| formula | space group | system | observed | method | remark | result |
|---|---|---|---|---|---|---|
| SiBiSe3 | #148 | - | - | r²SCAN+rVV10 | - | hole eff. mass (directional harmonic avg.) 0.506 m_0 |
| CsScSeTe | #160 | using the CsYSeTe cell parameters | - | r²SCAN | - | average nearest-neighbor distance 3.134 angstrom; average Sc-site bond length (6 nearest neighbors) 2.940 angstrom |
| CdSn2Se2Te | P3m1 | +3% biaxial strain in the (0001) plane, other dimensions held | - | HISS+SOC | - | computed Eg (direct) 0.593 eV; ΔE vs. the undeformed cell 14.76 meV per atom; average in-plane stress (tensile positive) 2.620 GPa |
| Al2P | #164 | - | - | DFT-LDA | - | heat of formation 0.1 eV/atom |
| Mg2TaAlB8 | #191 | - | - | rev-vdW-DF2 | - | mean atomic volume 9 Å^3/atom |
| CdTe | P42/mnm | - | CdTe (F-43m): refractive index 2.6 (approximate); CdTe (zincblende, F-43m): electronic permittivity 7.1 (300 K) | r²SCAN | doubtful: two programs disagree under PBEsol | mean high-frequency relative permittivity 6.961; static refractive index n(0) averaged over directions 2.638 |
| CsCd4P3 | P4/mmm | - | - | DD-r²SCANH | - | computed Eg (direct) 1.175 eV |
| KHCl2 | #166 | - | - | GGA-PBEsol | - | B0 12 GPa |
| Ca3SeC3 | #65 | +1% axial strain in the [010] direction | - | GGA-PBEsol | without LO-TO splitting | highest phonon wavenumber at q = 0 (without LO–TO splitting) 1662 cm-1 |
| NiCuBi2 | #164 | - | - | RPA@r²SCAN | - | heat of formation 0.0 eV/atom |
| Gd2Ru3Pt | #166 | - | - | HSE | - | electronic density of states near the Fermi level (within about 0.2 eV) 0.407 states/eV per atom; spin polarisation near the Fermi level 5.97 %; max. atomic spin moment ms 7.227 μ_B |
| CdTiTa | #129 | - | - | HSE | - | electronic density of states near the Fermi level (within about 0.2 eV) 0.483 states/eV per atom |
| ordered InSbS1.5Se1.5 | #160 | using the Bi2Sb2S3Se3 cell parameters | - | HSE06+D3(BJ) | - | lowest q = 0 optical phonon frequency ν_opt (minus sign if imaginary) 14.78 cm-1 |
| Sr6AsN | #12 | -1% axial strain in the [100] direction | - | CHGNet 0.3.0 (machine-learned potential) | - | lowest q = 0 optical phonon frequency ν_opt (minus sign if imaginary) 35.26 cm-1 |
| SnPb5S2Te4 | #8 | - | - | GGA-PBEsol | doubtful | hole eff. mass (directional harmonic avg.) 0.125 m_0 |
| Fe3GaAl2 | #123 | -2.4% (001) biaxial strain | - | PBEsol+DMFT | - | computed bandgap 0.0 eV |
| KInO2 | P-3m1 | - | - | GGA-PBEsol | - | static εr 11 |
| KYLuF7 | #38 | - | - | HSE | - | computed Eg (direct) 8.646 eV |
| CuAl7 | #47 | - | - | r²SCAN | doubtful | electronic density of states near the Fermi level (within about 0.2 eV) 0.349 states/eV per atom |
| fluorite-type lutetium dihydride | - | [001]–[110] shear strain: +4.5% | unstrained LuH2 (Fm-3m): band gap 0 eV (a metal, no gap) | optB88-vdW | - | computed bandgap 0.0 eV |
| ordered CaSe0.8Te0.2 | #87 | -3% (001) biaxial strain | - | PET-OMAD-S+D3(BJ) (machine-learned potential) | - | ΔE vs. the undeformed cell 22.36 meV per atom; average in-plane stress (tensile positive) -5.154 GPa |
| ZrTi2AgN | #123 | -1% axial strain in the [110] direction | - | GGA-PBEsol | - | lowest q = 0 optical phonon frequency ν_opt (minus sign if imaginary) 121.0 cm-1 |
| TaIr2Cu | #139 | - | - | PET-MAD-S 1.6 (machine-learned potential) | without LO-TO splitting | highest phonon wavenumber at q = 0 (without LO–TO splitting) 185 cm-1 |
| In3Ga4P6As | #160 | -1.5% (0001) biaxial strain | - | HSE | - | lowest q = 0 optical phonon frequency ν_opt (minus sign if imaginary) 36.14 cm-1 |